Calculated properties

When triclinic Ag2Mo2O7 is calculated with HSE, the theoretical min. direct gap is 3.47 eV, the theoretical band gap including spin-orbit coupling is 3.40 eV, the density ρ is 5.47 g/cm³ and the formation energy with respect to competing phases is 3 meV/atom. Experimentally, it has a smallest direct gap of 2.71 eV (diffuse reflectance) and a band gap of 2.63 eV (diffuse reflectance). We ran HSE on NaGaO2 (space group Pbca) and found that its theoretical min. direct gap is 4.60 eV. When Cu2ZnIn2S5 (space group Cm) is calculated with HSE, the theoretical min. direct gap is 1.19 eV, the theoretical band gap including spin-orbit coupling is 1.19 eV, the density ρ is 4.55 g/cm³ and the formation energy with respect to competing phases is 12 meV/atom. When Ga2Si2O7 (space group C2/m) is calculated with HSE, the theoretical min. direct gap is 5.74 eV and the theoretical band gap including spin-orbit coupling is 5.74 eV. We ran HSE on Ca3Al3SbSi2O14 (space group P321) and found that its theoretical min. direct gap is 6.13 eV. When Cu4ZrS4 (space group I-42m) is calculated with HSE, the theoretical min. direct gap is 2.91 eV and the theoretical band gap including spin-orbit coupling is 2.73 eV. We ran HSE on Zn3Al2Te6 (space group R3) and found that its theoretical min. direct gap is 2.46 eV and its theoretical band gap including spin-orbit coupling is 2.22 eV. When SrCaSn (space group Pnma) is calculated with HSE, the theoretical min. direct gap is 0.67 eV and the theoretical band gap including spin-orbit coupling is 0.63 eV. We ran HSE on Rh3InSnSe2 (space group R-3m) and found that its theoretical min. direct gap is 0.50 eV and its theoretical band gap including spin-orbit coupling is 0.18 eV. When In5P3Te3 (space group Cm) is calculated with HSE, the theoretical min. direct gap is 1.03 eV and the theoretical band gap including spin-orbit coupling is 0.92 eV. When AsTe2 (space group C2) is calculated with HSE, the theoretical min. direct gap is 0.29 eV. When Cd4ZnSe5 (space group R3m) is calculated with HSE, the theoretical min. direct gap is 1.54 eV and the theoretical band gap including spin-orbit coupling is 1.40 eV. We ran HSE on LiCuTe (space group F-43m) and found that its theoretical min. direct gap is 2.17 eV and its theoretical band gap including spin-orbit coupling is 1.75 eV. We ran HSE on KInTe2 (space group I-42d) and found that its theoretical min. direct gap is 1.86 eV and its theoretical band gap including spin-orbit coupling is 1.72 eV. We ran HSE on Zn3Te2Se (space group Cc) and found that its theoretical min. direct gap is 2.23 eV and its theoretical band gap including spin-orbit coupling is 1.99 eV. When NaNbO3 (phase Q) is calculated with HSE, the theoretical min. direct gap is 3.83 eV. In the lab, it shows an optical gap of 3.52 eV (at an unstated temperature, from a diffuse-reflectance Tauc plot, on a powder). When alpha-CaSiO3 (space group C2/c) is calculated with HSE, the theoretical min. direct gap is 6.54 eV. We ran HSE on Zn3BeS4 (space group R3m) and found that its theoretical min. direct gap is 3.75 eV, its density ρ is 3.73 g/cm³ and its formation energy with respect to competing phases is 45 meV/atom. We ran HSE on Nd2Ta2O7Cl2 (space group C2/m) (remark: 4f levels left out) and found that its theoretical min. direct gap is 4.72 eV. When Cu4TiTe4 (space group I-42m) is calculated with HSE, the theoretical min. direct gap is 1.84 eV and the theoretical band gap including spin-orbit coupling is 1.44 eV. We ran HSE on Mg2ZnBN3 (space group P63/mmc) and found that its theoretical min. direct gap is 2.10 eV. When MgCdSi2P4 (space group I-4) is calculated with HSE, the theoretical min. direct gap is 2.11 eV and the theoretical band gap including spin-orbit coupling is 2.10 eV. When YBiO4 (space group P2/c) is calculated with HSE, the theoretical min. direct gap is 2.22 eV. We ran HSE on RbBa2As5 (space group Cmc21) and found that its theoretical min. direct gap is 1.14 eV and its theoretical band gap including spin-orbit coupling is 0.86 eV. We ran HSE on SrZrN2 (space group R-3m) and found that its theoretical min. direct gap is 1.72 eV and its density ρ is 5.95 g/cm³. We ran HSE on GeSiS3 (space group P21/c) and found that its theoretical min. direct gap is 3.09 eV and its theoretical band gap including spin-orbit coupling is 3.07 eV. When MgAl2Se2S2 (space group R-3m) is calculated with HSE, the theoretical min. direct gap is 1.82 eV. We ran HSE on LiTbS2 (space group R-3m) (remark: 4f levels left out) and found that its theoretical min. direct gap is 3.80 eV. We ran HSE06+D3 on AgIn3As2Te2 (space group P-4m2) and found that its theoretical min. direct gap is 0.56 eV, its theoretical band gap including spin-orbit coupling is 0.39 eV, its density ρ is 5.99 g/cm³ and its formation energy with respect to competing phases is 10 meV/atom. When CuGeAsS (space group R3m) is calculated with HSE, the theoretical min. direct gap is 0.34 eV, the theoretical band gap including spin-orbit coupling is 0.34 eV, the density ρ is 4.97 g/cm³ and the formation energy with respect to competing phases is -32 meV/atom. We ran HSE on ZnAl2GeN4 (space group Pmn21) and found that its theoretical min. direct gap is 4.42 eV. We ran HSE on BiRuO5 (space group P1) and found that its theoretical min. direct gap is 1.26 eV.